Computed values

Task: estimate the HSE06@PBE result for aluminium tantalate (AlTaO₄) (#109).
Answer: calculated Eg 4.62 eV

Q: What does PBEsol give for InAlO₃ (#12)?
A: The calculated Eg is 2.23 eV.

As measured, unstrained GaN (2H, P63mc) has a band gap of 3.4 eV.
Q: What does PBE give for hexagonal gallium(III) nitride (+1% (0001) biaxial strain)?
A: The calculated Eg is 1.61 eV.

In experiments on Cr (Im-3m), the band gap is 0 eV (a metal, no gap).
Task: estimate the r2SCAN+rVV10 result for fcc chromium metal.
Answer: calculated Eg 0.00 eV

In the lab, BaF2 (Fm-3m) shows a band gap of 10.5 eV.
Q: What does HSE06 give for orthorhombic barium fluoride (#62)?
A: The calculated Eg is 8.89 eV.

Task: estimate the PBEsol result for Cd₂SSe (#115) ((001) in-plane biaxial strain of +4.5%, no out-of-plane cell relaxation).
Answer: calculated Eg 0.47 eV

Task: estimate the HSE06@PBE result for SiGeO4 (P21212).
Answer: calculated Eg 4.78 eV

Task: estimate the PBE result for Sc₄InN₅ (#12).
Answer: calculated Eg 0.71 eV

Q: What does LDA give for Mg₃GeZn₂O₆ (#1)?
A: The calculated Eg is 1.43 eV.

Measurements on Nb (phase not stated) find a band gap of 0 eV (a metal, no gap).
Task: estimate the PBE+SOC result for hcp niobium metal.
Answer: calculated Eg 0.00 eV

Experimentally, Au2Bi (Fd-3m) has a band gap of 0 eV (a metal, no gap).
Task: estimate the r2SCAN result for cubic Laves phase Au₂Bi.
Answer: calculated Eg 0.00 eV

Q: What does rSCAN give for TaPtSe₄ (#10)?
A: The calculated Eg is 0.00 eV.